RuIrBe2GaGe in P4mm, tetragonal by r2SCAN meta-GGA => energy of formation -0.38 eV per atom
HfTa9Nb2C6 in Cm, monoclinic by r2SCAN meta-GGA => energy of formation -0.62 eV per atom
Cs4GaAlBi4 in P21/m by r2SCAN meta-GGA => energy of formation -0.47 eV per atom
Be2ClF7 in Ama2 by r2SCAN+rVV10 => energy of formation -2.37 eV per atom
ScAsSe in P4/nmm, tetragonal by r2SCAN meta-GGA => energy of formation -1.39 eV per atom
CaCuNiO4 in Pnma, orthorhombic by r2SCAN meta-GGA => energy of formation -1.56 eV per atom
LiHfS2 in Fd-3m by r2SCAN meta-GGA => energy of formation -1.68 eV per atom
Y2GeTe7 in Cmm2, orthorhombic by vdW-DF-cx => energy of formation -0.76 eV per atom
indium beta-alumina (InAl11O17) by HSE06 hybrid DFT => energy of formation -3.01 eV per atom
Tm2BeB3C2 in Pmc21, orthorhombic by r2SCAN meta-GGA => energy of formation -0.56 eV per atom
NbC in P63/mmc, hexagonal by r2SCAN meta-GGA => energy of formation -0.57 eV per atom [experiment: NbC (Fm-3m): formation enthalpy -141 kJ/mol]
ScIrTe in Pnma, orthorhombic by r2SCAN+rVV10 => energy of formation -0.78 eV per atom
USi2 in I41/amd, tetragonal by r2SCAN meta-GGA => energy of formation -0.42 eV per atom [experiment: formation enthalpy -131 kJ/mol (direct-reaction calorimetry)]
SnSO4 in P-1, triclinic by r2SCAN+rVV10 => energy of formation -1.50 eV per atom [experiment: SnSO4 (Pnma): formation enthalpy -887 kJ/mol]
ZnGa2GeN4 in I-42m by r2SCAN+rVV10 => energy of formation -0.55 eV per atom
YN in P63/mmc by HSE06 hybrid DFT => energy of formation -1.45 eV per atom [experiment: YN (fcc, Fm-3m): formation enthalpy -71.5 kcal/mol (298 K)]
Tm2Zr5Nb in Amm2, orthorhombic by r2SCAN meta-GGA => energy of formation 0.09 eV per atom
SrAs2Te8Se2 in C2221, orthorhombic by HSEsol => energy of formation -0.23 eV per atom
ordered Ba0.5Sr0.5VO3 in P4/mmm, tetragonal by r2SCAN meta-GGA => energy of formation -3.00 eV per atom
Hg2Zn in Pnnm, orthorhombic by r2SCAN meta-GGA => energy of formation 0.09 eV per atom
ordered GaSb0.5As0.5 in Pna21, orthorhombic by r2SCAN+rVV10 => energy of formation -0.30 eV per atom
delafossite CuCoO2 in R-3m, no spin by r2SCAN+U => energy of formation -1.06 eV per atom
Mn2Fe3Pd3 in P-4m2, tetragonal by r2SCAN meta-GGA => energy of formation -0.15 eV per atom
Ni5O8 in R-3m, rhombohedral by r2SCAN+U => energy of formation -0.90 eV per atom
CrFe3Si2 in P-3m1, trigonal by r2SCAN meta-GGA => energy of formation -0.16 eV per atom
La8BiP6S in Fm-3m by DFT (PBEsol) => energy of formation -1.56 eV per atom
NbSI2 in C2, monoclinic by r2SCAN+D4 => energy of formation -0.73 eV per atom
W2FeB2 in P4/mbm, tetragonal by r2SCAN meta-GGA => energy of formation -0.38 eV per atom
CsCuTeS3 in P213 by r2SCAN+rVV10 => energy of formation -0.55 eV per atom
Ba2NiUO6 in Fm-3m, cubic by r2SCAN+U => energy of formation -3.03 eV per atom
RbCu2I2Br in Imm2, orthorhombic by r2SCAN+rVV10 => energy of formation -0.73 eV per atom
AlSbSe3 in Cmc21 by r2SCAN+rVV10 => energy of formation -0.61 eV per atom